Simulation summary

We ran AM05 on cubic sodium titanium oxide NaTi₂O₄ [#227] and found that its volume is 12 Å³/atom. As measured, NaTi2O4 (Pnma) has a volume of 10.51 Å³/atom (diffraction).
When the (110) surface of ThSi2-type barium digermanide (6.7 Å thick film) is calculated with DFT (PBEsol), the surface energy is 0.6 J/m2.
When the (111) surface of L12 AuCu₃ [#221] (6.4 Å thick film) is calculated with r2SCAN meta-GGA, the surface energy is 1.3 J/m2.
When the (111) surface of vacancy-ordered double perovskite Rb2TeCl6 [Fm-3m] (18.3 Å film) is calculated with DFT-LDA, the calculated smallest direct gap is 2.644 eV.
We ran r2SCAN meta-GGA on the (001) surface of rock-salt indium phosphide (16.4 Å thick film) and found that its density of states within about 0.2 eV of the Fermi level is 0.515 states/eV per atom.
When the (100) surface of rutile vanadium dioxide [#136] (11.3 Å thick film) is calculated with DFT (PBE), the work function is 5.6 eV. Experiment gives VO2 (P21/c) a work function of 4.81 eV.
When monoclinic zirconium molybdenum telluride ZrMo₃Te₈ [#6] is calculated with r²SCAN+SOC (remark: doubtful: it includes the strain energy of another functional's geometry), the formation energy is -0.4 eV/atom.
When monoclinic intermetallic PdAg₂ [#12] is calculated with EAM (force field), the volume is 16 Å³/atom.
We ran r2SCAN meta-GGA on the (101) surface of tetragonal intermetallic NiIn₂ [#140] (10.5 Å thick film) (remark: doubtful) and found that its density of states within about 0.2 eV of the Fermi level is 0.578 states/eV per atom.
When the (100) surface of orthorhombic ordered Sn₀.₅Si₀.₅O₂ [#31] (7.4 Å thick film) is calculated with HSE06@PBE, the calculated smallest direct gap is 2.235 eV.
We ran DFT (PBEsol) on a neutral Mo vacancy defect (VMo) in monoclinic ordered W₀.₇₅Mo₀.₂₅ [#10] (supercell of 32 atoms) and found that its density of states within about 0.4 eV of the Fermi level is 0.528 states/eV per atom.
When the (010) surface of orthorhombic zinc silicon nitride [#33] (9.5 Å thick film) is calculated with PBE+D3(BJ) (remark: doubtful: it includes the strain energy of another functional's geometry), the surface energy is 2.5 J/m2.
When the (10-11) surface of CaZn2Sb2 [P-3m1] (10.4 Å film) is calculated with DFT (PBE), the electron affinity is 3.6 eV.
When orthorhombic scandium tantalum gallium arsenide Sc₂Ta₂GaAs [#22] is calculated with PW91 (remark: doubtful: it includes the strain energy of another functional's geometry), the formation energy is -0.5 eV/atom.
We ran PBEsol+D3(BJ) on a neutral Te vacancy defect (VTe) in trigonal ordered GaTe₀.₂₅Se₀.₅S₀.₂₅ [#156] (relative to the pure elements, supercell of 32 atoms) (remark: doubtful: it includes the strain energy of another functional's geometry) and found that its formation energy is 1.9 eV.
When trigonal intermetallic Pt₂Al₃ [#164] (with -0.8% equibiaxial strain applied parallel to (0001)) is calculated with r2SCAN meta-GGA, the density of states within about 0.4 eV of the Fermi level is 0.174 states/eV per atom.
We ran DFT (PBE) on orthorhombic titanium molybdenum nitride Ti₃MoN₂ [#44] and found that its volume is 13 Å³/atom.
We ran PBE+D3(BJ) on monoclinic antimony sulfide [#12] and found that its calculated smallest direct gap is 0.865 eV. In the lab, Sb2S3 (Pnma) shows a smallest direct gap of 1.72 eV (single crystal, direct, optical absorption).
When monoclinic ordered Sn₀.₄Ge₀.₆ [#12] is calculated with MACE-MPA-0 (machine-learned potential), the volume is 28 Å³/atom.
We ran HSE06+D3(BJ) on the (100) surface of monoclinic Lu₄S₅O [#5] (9.8 Å thick film) and found that its electron affinity is 2.7 eV.
We ran DFT (PBEsol) on a (110)-oriented film of scandium vanadium silicide ScVSi₄ (about 8 Å thick, orientation given in the ordered crystal's axes, with lanthanum in place of the outermost scandium) and found that its calculated band gap is 0.0 eV.
When a nanosheet of monoclinic ordered SnS₁.₂₅Se₀.₇₅ [#6] (1 monolayer) is calculated with DFT-LDA (remark: doubtful), the electron affinity is 5.5 eV.
We ran DFT (PBEsol) on the (100) surface of Al5PAs4 [I-4] (17.8 Å film) and found that its ionization energy is 4.8 eV.
When neutral interstitial Cu (Cuᵢ) in hexagonal sodium tin antimonide NaSnSb [#186] (supercell of 24 atoms) is calculated with DFT (PBE), the calculated gap between filled and empty levels is 0.000 eV.